r2SCAN+rVV10 predicts that YBCO (Ba2YCu3O7) (remark: without LO-TO splitting) has a highest phonon wavenumber at q = 0 (without LO–TO splitting) of 587 1/cm.
r2SCAN, corrected for spin-orbit coupling predicts that monoclinic Hg2SO4 (P2/c) has a theoretical minimum direct band gap of 3.20 eV.
RPBE gives tetragonal VEuO4 (I4_1/amd) an E_f of -2.59 eV/atom.
r2SCAN0 gives rutile MgF2 (remark: the highest polar mode's) an ω_TO(Γ) of 471 1/cm.
rVV10 predicts that cubic SrGeO3 (Pm-3m) has a G_iso of 113 GPa, a polycrystalline Young's modulus E of 273 GPa, an effective isotropic Poisson ratio of 0.204, a second-order elastic constant C11 of 270 GPa, a second-order elastic constant C12 of 94.8 GPa and a second-order elastic constant C13 of 94.8 GPa.
rev-vdW-DF2 gives Na2IrO3 (C2/m) (remark: without LO-TO splitting) a highest phonon wavenumber at q = 0 (without LO–TO splitting) of 530 1/cm.
optB88-vdW predicts that altaite (PbTe) has a second-order elastic constant C33 of 113 GPa, a second-order elastic constant C44 of 13.8 GPa and a second-order elastic constant C66 of 13.8 GPa. Measurements on PbTe (Fm-3m) find a C44 of 13.1 GPa (single crystal).
HSE06 hybrid DFT predicts that orthorhombic PdI2O6 (Pbca) has an a-axis length of 6.231 Å, a unit-cell edge length b of 6.407 Å and a c-axis lattice parameter of 14.753 Å. As measured, PdI2O6 (Pbca) has a = 5.839, b = 6.037, c = 15.071 Å (293 K, diffraction, on the paper's own axes).